First-principles data

Q: What does r2SCAN+U give for PbBi2Fe2TiO9 in Cmm2?
A: The volume is 13.4 Å³/atom.

Q: What does DFT-r2SCAN give for the La-Cu-Al compound La<sub>4</sub>Cu<sub>3</sub>Al in Pmm2, no. 25?
A: The volume is 26.0 Å³/atom.

Q: What does DFT-r2SCAN give for Zr2Zn3Al in Pmm2?
A: The volume is 17.2 Å³/atom.

Q: What does DFT-r2SCAN give for the Sr-Pd-Sn compound SrPd<sub>3</sub>Sn<sub>2</sub> in P6/mmm, no. 191?
A: The volume is 21.6 Å³/atom.

Q: What does DFT-r2SCAN give for the Sr-Rh-Al compound SrRh<sub>2</sub>Al<sub>2</sub> in P4/nmm, no. 129?
A: The volume is 19.0 Å³/atom.

Q: What does r2SCAN+rVV10 give for EuInCl3 in Cmcm?
A: The volume is 29.5 Å³/atom.

Task: estimate the DFT-r2SCAN result for the Ba-Ca-Zn compound BaCa<sub>5</sub>Zn<sub>6</sub> in Cmmm, no. 65.
Answer: volume 25.9 Å³/atom

Task: estimate the DFT-r2SCAN result for MgAu8In2 in Immm.
Answer: volume 18.9 Å³/atom

Task: estimate the r2SCAN+rVV10 result for the barium lanthanum tin sulfide Ba<sub>2</sub>LaSnS<sub>5</sub> in Cmc2<sub>1</sub>, no. 36.
Answer: volume 28.1 Å³/atom

Task: estimate the DFT-r2SCAN result for Hf3RhPd2Al3 in P-62m.
Answer: volume 17.2 Å³/atom

Task: estimate the r2SCAN+rVV10 result for the cesium scandium plutonium telluride Cs<sub>3</sub>Sc<sub>2</sub>PuTe<sub>6</sub> in C2/m, no. 12.
Answer: volume 37.2 Å³/atom

Task: estimate the DFT-r2SCAN result for CmSiS<sub>3</sub> in P2<sub>1</sub>/c, no. 14.
Answer: volume 22.1 Å³/atom

Task: estimate the DFT-r2SCAN result for Hf<sub>4</sub>Ge<sub>2</sub>CN in P-3m1, no. 164.
Answer: volume 15.5 Å³/atom

Q: What does r2SCAN+rVV10 give for the cesium magnesium iodide Cs<sub>2</sub>Mg<sub>3</sub>I<sub>8</sub> in C2/m, no. 12?
A: The volume is 43.4 Å³/atom.

Task: estimate the DFT-r2SCAN result for the Ta-Nb-Co compound Ta<sub>4</sub>Nb<sub>3</sub>Co<sub>6</sub> in R-3m, no. 166.
Answer: volume 14.2 Å³/atom

Q: What does r2SCAN+rVV10 give for Cs<sub>2</sub>Sb<sub>2</sub>Se<sub>5</sub> in P-1, no. 2?
A: The volume is 35.4 Å³/atom.

Task: estimate the r2SCAN+rVV10 result for In4SnGeSe8 in R3m.
Answer: volume 27.5 Å³/atom

Task: estimate the DFT-r2SCAN result for In2ZrF11 in Ibam.
Answer: volume 14.1 Å³/atom

Q: What does DFT-r2SCAN give for the Ba-Mg compound Ba<sub>2</sub>Mg in I4/mmm, no. 139?
A: The volume is 50.7 Å³/atom.

Q: What does DFT-r2SCAN give for Sr<sub>2</sub>Mg<sub>2</sub>GeSi in P-6m2, no. 187?
A: The volume is 27.0 Å³/atom.

Q: What does DFT-r2SCAN give for the Sr-Au-Zn compound SrAu<sub>4</sub>Zn<sub>2</sub> in I4/mmm, no. 139?
A: The volume is 19.1 Å³/atom.

Q: What does r2SCAN+rVV10 give for the silver gallium telluride Ag<sub>2</sub>Ga<sub>12</sub>Te<sub>19</sub> in P1, no. 1?
A: The volume is 32.8 Å³/atom.

Task: estimate the DFT-r2SCAN result for the uranium rhenium boride UReB<sub>3</sub> in P6<sub>3</sub>/mmc, no. 194.
Answer: volume 11.3 Å³/atom
Measurements on it find a volume of 11.40 Å³/atom (diffraction).

Q: What does r2SCAN+rVV10 give for C<sub>10</sub>H<sub>4</sub>O<sub>9</sub>Sr<sub>2</sub> in C2/c, no. 15?
A: The volume is 10.5 Å³/atom.

Task: estimate the r2SCAN+U result for MgFe<sub>2</sub>AsO<sub>4</sub> in C2/c, no. 15.
Answer: volume 11.2 Å³/atom

Task: estimate the DFT-r2SCAN result for the Sc-Zn-Al compound Sc<sub>2</sub>Zn<sub>3</sub>Al in P6<sub>3</sub>/mmc, no. 194.
Answer: volume 16.8 Å³/atom

Q: What does DFT-r2SCAN give for the Y-Pd-Ag compound Y<sub>4</sub>Pd<sub>3</sub>Ag in Pmm2, no. 25?
A: The volume is 22.9 Å³/atom.

Task: estimate the DFT-r2SCAN result for the La-Co-Zn compound La<sub>3</sub>Co<sub>4</sub>Zn<sub>2</sub> in C2/m, no. 12.
Answer: volume 19.9 Å³/atom

Task: estimate the r2SCAN+rVV10 result for Rb₂CeCl₆ in P3̄m1.
Answer: volume 29.7 Å³/atom

Q: What does DFT-r2SCAN give for the holmium iridium boride HoIr<sub>3</sub>B<sub>2</sub> in P6/mmm, no. 191?
A: The volume is 13.3 Å³/atom.

Q: What does DFT-r2SCAN give for Mn2TaGe in I4/mmm?
A: The volume is 15.0 Å³/atom.

Q: What does r2SCAN+rVV10 give for CsCaSbI<sub>6</sub> in P312, no. 149?
A: The volume is 49.3 Å³/atom.